AM05 predicts that tetragonal MnSiAl [P4_2/mmc] has a density of states within about 0.2 eV of the Fermi level of 0.531 states/eV per atom, a spin polarisation near the Fermi level of -4.39 % and a largest spin moment on one atom of 0.963 μB. HSE06 predicts that LaTi2CoPd [I4mm] has a density of states within about 0.2 eV of the Fermi level of 0.621 states/eV per atom. GGA-PBEsol gives hexagonal intermetallic CrRh2 [P6_3/mmc] (under biaxial strain of +1% in the (11-20) plane) a density of states within about 0.2 eV of the Fermi level of 0.808 states/eV per atom, an energy relative to the unstrained cell of 4.594 meV/atom and a mean in-plane stress, positive in tension of 5.691 GPa. r2SCAN+D4 predicts that tetragonal intermetallic MgLa4Ga [P4/mmm] (remark: doubtful) has a density of states within about 0.2 eV of the Fermi level of 1.292 states/eV per atom. PBEsol+SOC predicts that cubic intermetallic TiRuNiAl [F-43m] has a density of states within about 0.2 eV of the Fermi level of 0.740 states/eV per atom. r²SCAN predicts that Pd2Ag2Al [I4/mmm] (+1.5% shear strain between [100] and [001]) has a density of states within about 0.2 eV of the Fermi level of 0.250 states/eV per atom, an energy relative to the unstrained cell of 0.641 meV/atom and a shear stress of 0.911 GPa. HSE06 predicts that tetragonal lanthanum scandium sulfide (LaScS2) [P4/mmm] has a density of states within about 0.2 eV of the Fermi level of 0.525 states/eV per atom, a mean Fermi velocity of 6.901 10⁵ m/s, a shear modulus (Hill average) of 39.66 GPa, a Young's modulus (Hill average) of 104.0 GPa, an elastic constant C11 of 142.8 GPa and an elastic constant C12 of 102.1 GPa. AM05 predicts that orthorhombic TaZr3C2N2 [Cmmm] has a density of states within about 0.2 eV of the Fermi level of 0.291 states/eV per atom. GGA-PBEsol predicts that hexagonal intermetallic CaAuBi [P6_3mc] (using the CaAuSb cell parameters) has a density of states within about 0.2 eV of the Fermi level of 0.149 states/eV per atom. GGA-PBEsol gives copper a density of states within about 0.2 eV of the Fermi level of 0.299 states/eV per atom, a mean Fermi velocity of 10.85 10⁵ m/s, a Drude plasma energy (mean over directions) of 9.073 eV and a resistivity times mean free path, ρλ (mean over directions) of 6.520 10⁻¹⁶ Ω m². Experiment gives it a plasma energy of 8.88 eV (Drude fit to measured dielectric function). GGA-PBEsol predicts that orthorhombic intermetallic VPd [Pmma] (+0.75% [100] uniaxial strain) has a density of states within about 0.2 eV of the Fermi level of 1.234 states/eV per atom, a mean Fermi velocity of 2.736 10⁵ m/s, an energy relative to the unstrained cell of 0.731 meV/atom and a uniaxial stress, positive in tension of 2.106 GPa. HSE06 predicts that trigonal InGa2AsSb2 [P3m1] has a density of states within about 0.2 eV of the Fermi level of 0.043 states/eV per atom. r²SCAN gives rhombohedral intermetallic Ti3Mo3PtAl [R3] a density of states within about 0.2 eV of the Fermi level of 0.872 states/eV per atom. HSE12 gives tetragonal intermetallic HfTaZn2 [P4/mmm] a density of states within about 0.2 eV of the Fermi level of 0.407 states/eV per atom and a mean Fermi velocity of 6.049 10⁵ m/s. r2SCAN+D3(BJ) predicts that HfPt2Se6 [P-3m1] (at 8 GPa) has a density of states within about 0.2 eV of the Fermi level of 0.123 states/eV per atom. rMS-RPBEl predicts that SrMgGa4 [P-6m2] has a density of states within about 0.2 eV of the Fermi level of 0.291 states/eV per atom. OFR2 predicts that tetragonal intermetallic MoZrCrRu [P4mm] has a density of states within about 0.2 eV of the Fermi level of 0.488 states/eV per atom and a mean Fermi velocity of 3.336 10⁵ m/s. HSE06 predicts that cubic intermetallic MgNbCu4 [F-43m] has a density of states within about 0.2 eV of the Fermi level of 0.567 states/eV per atom. GGA-PBEsol predicts that L21 TiCo2Al has a density of states within about 0.2 eV of the Fermi level of 0.491 states/eV per atom, a mean Fermi velocity of 2.865 10⁵ m/s, a spin polarisation near the Fermi level of 56.73 % and a largest spin moment on one atom of 0.573 μB. Experiment gives TiCo2Al (Fm-3m) an ordered moment of 0.35 μB (for Co). GGA-PBEsol predicts that hexagonal lanthanum cadmium silicide (LaCdSi) [P6_3/mmc] has a density of states within about 0.2 eV of the Fermi level of 0.834 states/eV per atom, a shear modulus (Hill average) of 46.43 GPa, a Young's modulus (Hill average) of 115.2 GPa, an elastic constant C11 of 160.2 GPa, an elastic constant C12 of 50.86 GPa and an elastic constant C13 of 49.87 GPa. PBEsol+SOC predicts that trigonal intermetallic Ru3AlNi2 [P3m1] has a density of states within about 0.2 eV of the Fermi level of 0.823 states/eV per atom. SCAN gives MnCoNiTl [F-43m] (on the lattice of MnCoNiSn) a density of states within about 0.2 eV of the Fermi level of 0.358 states/eV per atom, a mean Fermi velocity of 6.618 10⁵ m/s, a spin polarisation near the Fermi level of 7.67 % and a largest spin moment on one atom of 3.765 μB. GAM gives SrPdRuGe2 [I-4m2] a density of states within about 0.2 eV of the Fermi level of 0.446 states/eV per atom. GGA-PBEsol gives hexagonal intermetallic Ti2Sn [P6_3/mmc] a density of states within about 0.2 eV of the Fermi level of 0.608 states/eV per atom, a shear modulus (Hill average) of 64.84 GPa, a Young's modulus (Hill average) of 165.9 GPa, an elastic constant C11 of 225.8 GPa, an elastic constant C12 of 111.3 GPa and an elastic constant C13 of 46.64 GPa. OFR2 predicts that hexagonal intermetallic ScNiZn4 [P-6m2] has a density of states within about 0.2 eV of the Fermi level of 0.505 states/eV per atom. GGA-PBEsol gives cubic intermetallic MgHfIr2 [Fm-3m] a density of states within about 0.2 eV of the Fermi level of 0.095 states/eV per atom, a Drude plasma energy (mean over directions) of 1.934 eV and a resistivity times mean free path, ρλ (mean over directions) of 76.72 10⁻¹⁶ Ω m². revTPSS predicts that O3-LiMoO2 has a density of states within about 0.2 eV of the Fermi level of 0.248 states/eV per atom and a mean Fermi velocity of 6.441 10⁵ m/s. GGA-PBEsol gives tetragonal intermetallic Ir2MgAl [P4/mmm] a density of states within about 0.2 eV of the Fermi level of 0.305 states/eV per atom, a mean Fermi velocity of 7.861 10⁵ m/s, a shear modulus (Hill average) of 110.4 GPa, a Young's modulus (Hill average) of 278.1 GPa, an elastic constant C11 of 332.5 GPa and an elastic constant C12 of 135.9 GPa. HSE06 predicts that cubic vanadium [Fd-3m] has a density of states within about 0.2 eV of the Fermi level of 1.058 states/eV per atom. HSE12s predicts that hexagonal intermetallic Li6InSn [P-6m2] has a density of states within about 0.2 eV of the Fermi level of 0.364 states/eV per atom. HISS+SOC gives hexagonal intermetallic MgAg2Zn3 [P6/mmm] a density of states within about 0.2 eV of the Fermi level of 0.239 states/eV per atom. optPBE-vdW predicts that tetragonal intermetallic Zr2ZnAl [P4/mmm] has a density of states within about 0.2 eV of the Fermi level of 0.828 states/eV per atom and a mean Fermi velocity of 3.282 10⁵ m/s.